DFT results

crystal; symmetry; system; theory; remark; result; observed
rhombohedral ScAlIn₂O₆; #146; -; r2SCAN; -; "lattice constant a 5.280 Å; lattice constant c 14.01 Å; density 5.853 g/cm³; mean distance to the nearest neighbour 1.985 Å; shortest distance from Sc to its first shell of neighbours 2.050 Å; longest distance from Sc to its first shell of neighbours 2.209 Å"; -
tetragonal MnFePt₆; #123; -; PBE; -; magnetic moment 1.1 μB/atom; -
rhombohedral CaNiPI; #160; -; PBE; -; volume 27 Å³/atom; -
cubic barium aluminum tantalate (Ba₂AlTaO₆); #225; -; PBEsol; doubtful; hole mass (harmonic mean over directions) 1.180 m_e; -
rock salt lithium chloride; #225; (111) plane strained biaxially by +3%, remaining dimensions unchanged; PBEsol; -; "energy relative to the unstrained cell 6.719 meV/atom; mean in-plane stress, positive in tension 2.272 GPa"; -
orthorhombic silicon carbide (SiC); #25; -; r2SCAN; -; "density 3.124 g/cm³; mean distance to the nearest neighbour 1.823 Å; lattice constant a 2.918 Å; lattice constant b 6.710 Å; lattice constant c 4.354 Å; mean distance from the C site to its 4 nearest neighbours 1.792 Å"; SiC (4-layer polytype, P63mc): density 3.19 g/cm³ (ceramic, sintered, mixed 4H/6H, powder with 0.22 wt% O)
TiVTe₄; -; isolated sheet; HSE06; -; theoretical band gap 0.0 eV; -
trigonal Ge₂InSbTe₅; #156; under uniaxial strain of +3% in the [11̄00] direction; LDA; doubtful; density of states within about 0.2 eV of the Fermi level 0.311 states/eV per atom; -
Sr2HfRuO6; I4/m; -2.4% uniaxial strain along [110]; PBE; -; magnetic moment 0.2 μB/atom; -
AgCuCl2; R-3m; -; PBEsol; -; "lattice constant a 3.581 Å; lattice constant c 19.17 Å; density 5.670 g/cm³; mean distance to the nearest neighbour 2.555 Å"; -
trigonal CsTlCl₂; #164; cell parameters taken from CsTlBr₂; PET-MAD-S 1.6 (machine-learned potential); without LO-TO splitting; highest zone-center phonon 124 cm-1; -
InGa₅Te₅Se; -; isolated sheet, +0.75% in-plane biaxial strain; r2SCAN; doubtful; ionization potential 5.6 eV; -
rhombohedral CdHgSSe; #160; -2% isotropic strain within the (0001) plane; PET-MAD-S 1.6 (machine-learned potential); -; lowest optical phonon at the zone centre (negative if imaginary) 26.34 cm⁻¹; -
monoclinic Ga₂NP; #8; under uniaxial strain of +1% in the [100] direction; PBEsol; -; volume 15 Å³/atom; -
monoclinic BaHg₂Si₂Se₇; #7; +2% isotropic strain within the (001) plane; PBE; -; hole mass (harmonic mean over directions) 0.958 m_e; -
monoclinic Pb₆CdZnSe₈; #10; +1.5% isotropic strain within the (001) plane; PBE; -; "energy relative to the unstrained cell 1.513 meV/atom; mean in-plane stress, positive in tension 0.583 GPa"; -
hexagonal MgZnGeSb₂; #187; -; LAK; -; density of states within about 0.2 eV of the Fermi level 0.335 states/eV per atom; -
RuCo2NiSi8; R3m; at 7.5 GPa; GFN1-xTB (tight binding); -; volume 14 Å³/atom; -
Sr2CuO3; Immm; -0.75% uniaxial strain along [010]; r2SCAN; -; volume 15 Å³/atom; unstrained Sr2CuO3 (Immm): volume 14.54 Å³/atom (diffraction)
HgGeMgO3; Pmm2; at 12 GPa; AM05; doubtful; density of states within about 0.4 eV of the Fermi level 0.053 states/eV per atom; -
cubic titanium carbide; -; external pressure of 2 GPa; PBE; -; density of states within about 0.2 eV of the Fermi level 0.149 states/eV per atom; -
tetragonal Hf₂SnSiO₈; #119; -; PBE; -; volume 12 Å³/atom; -
diamond cubic tin; -; -1.5% isotropic strain within the (001) plane; PBEsol; -; volume 34 Å³/atom; unstrained Sn (Fd-3m): volume 34.19 Å³/atom (diffraction)
V₂O₂ClBr; -; isolated sheet, +2.4% in-plane biaxial strain; PBEsol; -; theoretical band gap 0.0 eV; -